Simulation summary

Calculations on fluorite calcium difluoride (+2% [110] uniaxial strain) with HSE06 yield a computed E$_{g}$ (direct) of 9.627 eV. When unstrained CaF2 (Fm-3m) is measured, the smallest direct gap is 12.1 eV (far-UV reflectance).
Calculations on tetragonal CaCu$_{4}$Zn$_{2}$ [I4/mmm] with r2SCAN yield a room-temperature resistivity of 11.8 μΩ·cm.